With PBEsol+D3, we obtain for the (001) surface of Sr3GeO in Pnma (3.5 Å film) an electron affinity χ of 1.23 eV.
With HSE06 hybrid DFT, we obtain for SrS in P63/mmc a volume per atom of 27.5 Å3/atom. Measurements on SrS (Fm-3m) find a volume of 27.14 Å³/atom (diffraction).
Calculations on a (10-10)-oriented surface of hexagonal TaFeB in P-62m (film thickness 5.1 Å) with DFT (PBEsol) yield a calculated VBM–CBM gap of 0.00 eV.
Calculations on a (010)-oriented surface of monoclinic TlHfS2F in P21/m (film thickness 3.6 Å) with HSE12 (remark: doubtful: it includes the strain energy of another functional's geometry) yield a surface energy per unit area of 0.33 J/m2.
Calculations on a (11-20)-oriented surface of rhombohedral Zr2GaN in R3m (film thickness 9.7 Å) with HISS yield a calculated VBM–CBM gap of 0.00 eV.
Calculations on a (010)-oriented surface of orthorhombic Cr5Al in Cmmm (film thickness 12.1 Å) with DFT (PBEsol) (remark: doubtful) yield a net spin moment of 0.39 μB per atom.
With WC, we obtain for tetragonal PdPt2Si2 in P4/mbm (remark: doubtful: it includes the strain energy of another functional's geometry) a ΔHf of -0.54 eV/atom.
Calculations on monoclinic Na2UO3 in C2/m with optB86b-vdW+U+SOC yield a largest atomic spin magnetic moment of 1.805 μB and a maximum absolute m_orb over all atomic sites of 2.081 μB.
With HSE06 hybrid DFT, we obtain for orthorhombic ordered Hg0.25Zn0.75Te in Pmm2 an electron effective mass of 0.09 m_0.
With HISS, we obtain for a thin (100)-oriented layer of BeZn2Te3 (slab thickness ca. 8 Å, Miller indices {110} in the underlying cubic lattice, O substitution at the outermost Te positions) a calculated smallest direct gap of 2.335 eV.
With HSE06 hybrid DFT, we obtain for the (10-10) surface of Mg2MnNi3 in P63/mmc (8.4 Å film) (remark: doubtful) a vacuum work function of 3.90 eV.
Calculations on Mg2GaAlIn2O8 in Cm with LAK yield a direction-averaged hole mass mh (harmonic mean) of 1.473 m_0.
With r2SCAN meta-GGA, we obtain for a (10-10)-oriented surface of hexagonal CaZnSn in P63mc (film thickness 8.0 Å) a calculated VBM–CBM gap of 0.00 eV.
With MACE-MPA-0 (machine-learned potential), we obtain for monoclinic Mg3La2Co2 in C2/m a polycrystalline shear modulus in the Voigt-Reuss-Hill approximation of 12.57 GPa, a modulus of elasticity (Hill average) of 34.52 GPa, a ν_VRH of 0.373, a polycrystalline P-wave velocity of 3.539 km/s, a polycrystalline shear wave velocity of 1.595 km/s and an elastic-constant Debye temperature TD of 189.7 K.
With DFT (PBEsol), we obtain for Ga_Zn (4-fold site) in orthorhombic SrAu2Zn2 in Cmme (substituted fraction x = 1/12) a substitution energy E_sub of -0.28 eV.
Calculations on Lu_Ba in B8 BaO (with 6.25% lutetium) with GAM yield a largest atomic spin magnetic moment of 0.017 μB.
With DFT (PBEsol), we obtain for a thin (110)-oriented layer of Sr2PdAg (thickness ~13 Å, Cu replacing the outermost Ag atoms) an average nearest-neighbor distance of 3.068 Å, a thickness t measured between outermost atomic centres of 10.86 Å and a nearest-neighbor distance between a substituted site and the rest of the film of 2.986 Å.
With r2SCAN meta-GGA, we obtain for hexagonal TiMo3N4 in P63/mmc a density of electronic states g(E) within roughly 0.4 eV on either side of the Fermi level of 0.444 states/eV per atom.
Calculations on V_Hf[0] in tetragonal Hf4N5 in I4/m (36 atoms per supercell) with GAM yield a density of electronic states g(E) within roughly 0.4 eV on either side of the Fermi level of 0.003 states/eV per atom.
With r2SCAN meta-GGA, we obtain for Zn_Pt[0] in hexagonal ScPt2Zn3 in P6/mmm (36 atoms per supercell) a density of electronic states g(E) within roughly 0.4 eV on either side of the Fermi level of 0.464 states/eV per atom.
With HISS, we obtain for Pd_Ta[0] in tetragonal TaPd9Zn2 in P4/mmm (48 atoms per supercell) a density of electronic states g(E) within roughly 0.4 eV on either side of the Fermi level of 0.518 states/eV per atom.
With mBEEF, we obtain for a neutral Ru interstitial in RuTlTeO6 in P312 (27-atom cell, from the pure elements) (remark: doubtful: it includes the strain energy of another functional's geometry) an E_f of 1.41 eV.
Calculations on rhombohedral ZrNb3Ru in R3m with r2SCAN meta-GGA yield a ΔHf of -0.15 eV/atom.
Calculations on Ga_Si (site 2 of 2) in orthorhombic ordered Ti5Ge1.5Si1.5 in Amm2 (substituted fraction x = 1/6) with HSE06 hybrid DFT yield a density of electronic states g(E) within roughly 0.4 eV on either side of the Fermi level of 0.421 states/eV per atom.